Calculated properties

We ran GW (G0W0 from PBE) on Al4 Ge1 O14 Si3 [R-3m, rhombohedral] (in the Sc4Si3GeO14 lattice) and found that its computed band gap is 4.25 eV.

When SiI4 (silicon tetraiodide) [I-43m, cubic] is calculated with r2SCAN+D3(BJ), the computed band gap is 2.46 eV.

When Hg4 S1 Se1 Te6 Zn4 [P1, triclinic] is calculated with M08-SO, the computed band gap is 2.22 eV.

We ran evGW@r2SCAN on Ag2 Al1 In1 S2 Te2 [C2, monoclinic] and found that its computed band gap is 1.81 eV.

In experiments on Bi2Te3 (R-3m), the band gap is 0.15 eV (0 K). When Bi2Te3 [P-3m1] is calculated with PBEsol+D3(BJ), the computed band gap is 0.59 eV.

When AlAs (F-43m) is measured, the band gap is 2.16 eV (approximate). When B8 aluminum arsenide is calculated with LDA+SOC, the computed band gap is 0.00 eV.

We ran r2SCAN on Cs1 Ga5 S8 [C2/m, monoclinic] and found that its computed band gap is 2.18 eV.

We ran LDA on Cr1 V1 [Imma, orthorhombic] and found that its computed band gap is 0.00 eV.

We ran rev-vdW-DF2 on Hg1 S1 Te1 Y1 [R-3m, rhombohedral] and found that its computed band gap is 0.00 eV.

When PtNi3Si2 [P-6m2] (at 3 GPa) is calculated with r2SCAN, the computed band gap is 0.00 eV.

We ran evGW@r2SCAN on Al7 As2 P1 Sb4 [R3m, rhombohedral] and found that its computed band gap is 1.45 eV.

When Cu1 Mg3 O4 [R-3m, rhombohedral] (in the CdMg3O4 lattice) is calculated with PBEsol+DMFT, the computed band gap is 4.29 eV.

We ran PBEsol on Hf5 Pd3 [P4/mmm, tetragonal] and found that its computed band gap is 0.00 eV.

When C10H4Br2N4S4 [P21/c, monoclinic] is calculated with HSE06+D3(BJ), the computed band gap is 2.00 eV.

We ran PBEsol on Ti4NiRh [P4/mmm] and found that its computed band gap is 0.00 eV.

When Ag1 In4 Li1 Sn2 Sr2 [Amm2, orthorhombic] is calculated with HSE06, the computed band gap is 0.00 eV.

We ran r2SCAN on C3 N6 Sc2 [R-3c, rhombohedral] (under 10 GPa pressure) and found that its computed band gap is 3.18 eV.

When Al3 B1 N1 P3 [Cm, monoclinic] (biaxial ε_∥ = +1%, (010) plane) is calculated with HSE06, the computed band gap is 0.83 eV.

When In2 Mg1 [I4/mmm, tetragonal] is calculated with PBEsol, the computed band gap is 0.00 eV.

Experimentally, unstrained InSe (P-6m2) has a band gap of 1.31 eV (4 K, near-band-edge photoluminescence peak). When epsilon-InSe [P-6m2] (+3.6% uniaxial strain along [11-20], other dimensions held) is calculated with HSE12s, the computed band gap is 0.97 eV.

We ran HSE06 on CdGePSb [Pc] (P1 order with 50% unlike pairs) (remark: doubtful: the gap is so narrow that the bands may be crossed or inverted) and found that its computed band gap is 0.12 eV.

When C1 In1 Yb3 [Pm-3m, cubic] (under uniaxial strain of -1.5% in the [111] direction) is calculated with SCAN (remark: 4f levels left out), the computed band gap is 0.00 eV.

We ran r2SCAN on C1 Cr2 Si2 Y2 [C2/m, monoclinic] and found that its computed band gap is 0.00 eV.

In the lab, unstrained BaMoO4 (I41/a) shows a band gap of 4.43 eV (Urbach fit of absorption edge). When scheelite-type barium molybdate [I41/a, tetragonal] (under uniaxial strain of +3% in the [100] direction) is calculated with HSE06, the computed band gap is 5.65 eV.

Experiment gives PtSn (P63/mmc) a band gap of 0 eV (B8_1, a metal, no gap). We ran LDA (VWN) on niggliite (PtSn) and found that its computed band gap is 0.00 eV.

When Lu2SSe2 [Immm] (+1% uniaxial strain along [001]) is calculated with PBEsol, the computed band gap is 0.69 eV.

We ran HSE06 on Ti2P2O9 [P21/c] and found that its computed band gap is 4.80 eV.

We ran HSE06 on Co2 Li1 Si1 [Fm-3m, cubic] and found that its computed band gap is 0.00 eV.

When Au1 Sb1 Sn1 [F-43m, cubic] is calculated with sX-LDA, the computed band gap is 0.00 eV.

Experimentally, AgGaTe2 (chalcopyrite, I-42d) at ambient pressure has a band gap of 1.32 eV (298 K, direct). When chalcopyrite silver gallium telluride (under 2 GPa pressure) is calculated with CAM-B3LYP, the computed band gap is 3.62 eV.

We ran HSE06 on Ga1 La1 N2 [P3121, trigonal] (under uniaxial strain of -3.6% in the [0001] direction) and found that its computed band gap is 3.98 eV.

When Ag1 Lu1 Mo2 O8 (scheelite-type, I41/a) at ambient pressure is measured, the band gap is 3.08 eV. When Ag1 Lu1 Mo2 O8 [P-3m1, trigonal] (under 15 GPa pressure) is calculated with N12-SX, the computed band gap is 3.91 eV.